[PBE+D3(BJ)] CdHg2Zn2S5 in Imm2, +1.5% biaxial strain in the (010) plane: theoretical direct band gap = 0.597 eV
[PET-OMAD-S (machine-learned potential)] Cd4Zn2S5Te in P3m1: lowest zone-centre optic mode frequency (negative when imaginary) = 23.17 cm⁻¹
[DFT-r2SCAN] ZnCdGaAl3O8 in R3m, biaxially strained by +1.5% in the (0001) plane: CBM effective mass = 0.31 m_e
[DFT-PBEsol] Ti3Ta3Al2C4 in P3m1, biaxially strained by -0.5% in the (10-10) plane: mean atomic volume = 12.6 Å3/atom
[HSEsol] LaYN2 in P4/mmm: theoretical band gap Eg = 0.31 eV
[DFT-PBE] W2MoS6, nanosheet, uniaxially strained by +4.8% along a shortest lattice vector, transverse dimensions unchanged: theoretical direct band gap = 1.567 eV
[PBE+D3] In2PAs in P-4m2 (remark: doubtful: the gap is so narrow that the bands may be crossed or inverted): theoretical direct band gap = 0.045 eV
[DFT-r2SCAN] InGa2As3 in Pm, 44% unlike-species pairs, Pm ordering: mean atomic volume = 24.5 Å3/atom
[DFT-PBEsol] TaWCSi in R3m: enthalpy of formation = -0.18 eV atom⁻¹
[DFT-PBEsol] KFeZr2O6 in P4/mmm: mean atomic volume = 13.4 Å3/atom
[DFT-PBEsol] MnTiCl6, nanosheet, ε_biax = +1.2% in plane: largest local spin magnetic moment μ_spin = 4.201 μB, ΔE vs. the undeformed cell = 0.145 meV/atom, average in-plane stress σ2D (+ tensile, − compressive) = 0.332 N/m
[MACE-MPA-0 (machine-learned potential)] IrNi7Ge2Si6 in Pm, +3% biaxial strain in the (001) plane: mean atomic volume = 13.1 Å3/atom
[PET-MAD-S 1.6 (machine-learned potential)] SnSi5Ge6 in P3m1: Voigt–Reuss–Hill shear modulus = 41.78 GPa, modulus of elasticity (Hill average) = 105.2 GPa, C11 = 133.5 GPa, C12 = 45.22 GPa, C13 = 36.86 GPa, C33 = 148.5 GPa
[DFT-PBE] cubic barium titanate: Voigt–Reuss–Hill shear modulus = 106.4 GPa, modulus of elasticity (Hill average) = 262.2 GPa, C11 = 282.6 GPa, C12 = 103.4 GPa, C44 = 119.4 GPa; vs experiment: Young's modulus = 120 GPa (cubic, ceramic, above Tc), C11 = 214 GPa (cubic), C12 = 140 GPa (cubic), C44 = 108 GPa (cubic, single crystal, paraelectric phase); BaTiO3 (tetragonal, P4mm): shear modulus = 67 GPa (polycrystal, 293 K, isotropic average from single-crystal data)
[DFT-PBE] ordered Na0.25Rb0.75H in Fmm2 (remark: doubtful): directional harmonic mean hole mass ⟨1/mh*⟩⁻¹ = 1.839 m_e
[DFT-PBE] Re2S3Te in P3m1 (remark: doubtful: it includes the strain energy of another functional's geometry): enthalpy of formation = -0.12 eV atom⁻¹
[HSE06+D3(BJ)] lithium bismuthate (LiBiO3) in R-3c, constrained to the LiNbO3 lattice: theoretical band gap Eg = 2.46 eV; vs experiment: unstrained LiBiO3 (Pccn): optical gap = 1.8 eV (diffuse reflectance)
[r2SCAN+D3(BJ)] ordered In0.75Al0.25As in Pmm2: shear sound speed (polycrystalline) = 2.500 km s⁻¹, Debye temperature ΘD from the average sound velocity = 278.2 K
[DFT-PBEsol] AlAgCu in Imma, on the lattice of MgAgCu: mean density of states in a window of roughly ±0.2 eV centred on EF = 0.295 states/eV per atom
[DFT-r2SCAN] In4Ga3As3Sb4 in Cm, at 1.5 GPa: a-axis lattice constant = 18.89 Å, b = 4.342 Å, unit cell dimension c = 10.58 Å, D_calc = 5.701 g/cm³, average distance from each atom to its closest neighbor = 2.581 Å, shortest In–X distance (X in the first shell) = 2.624 Å
[PET-OMat-S+D3(BJ) (machine-learned potential)] In2Ga2SSe3 in P3m1: enthalpy of formation = -0.53 eV atom⁻¹
[MACE-MPA-0 (machine-learned potential)] TiGe3O8 in Cmmm: mean atomic volume = 9.9 Å3/atom
[DFT-PBEsol] lutetium pyrosilicate (Lu2Si2O7) in Fd-3m: CBM effective mass = 1.12 m_e
[AM05] Ti3TaSi8 in Cm: mean density of states in a window of roughly ±0.4 eV centred on EF = 0.333 states/eV per atom
[r2SCAN+rVV10] Hf2CN in C2/m, R-3m configuration: theoretical band gap Eg = 0.00 eV
[GFN1-xTB (tight binding)] platinum diselenide (PtSe2), nanosheet, ε_biax = -0.75% in plane: lowest zone-centre optic mode frequency (negative when imaginary) = 145.0 cm⁻¹
[RPBE+U] Na2NiTiO4 in P2/m, biaxially strained by +1.5% in the (100) plane: total magnetic moment per atom = 0.25 μB/atom
[DFT-r2SCAN] SD-Li2PNO2, biaxially strained by +2% in the (010) plane: ΔE vs. the undeformed cell = 5.068 meV/atom, mean in-plane stress σ∥ (positive = tensile) = 4.154 GPa
[RPBE] ordered PdSe0.5Te0.5, nanosheet (remark: doubtful): vacuum work function = 4.51 eV
[LAK] Ba2CaIrO6 in Fm-3m (remark: doubtful: it includes the strain energy of another functional's geometry): enthalpy of formation = -2.45 eV atom⁻¹
[BLYP] indium fluoride (InF3) in Pm-3m: mean atomic volume = 18.8 Å3/atom; vs experiment: InF3 (R-3c): volume = 15.19 Å³/atom (diffraction)
[GW (G0W0@LDA)] MgS in F-43m, +0.75% uniaxial strain along [111]: theoretical band gap Eg = 5.01 eV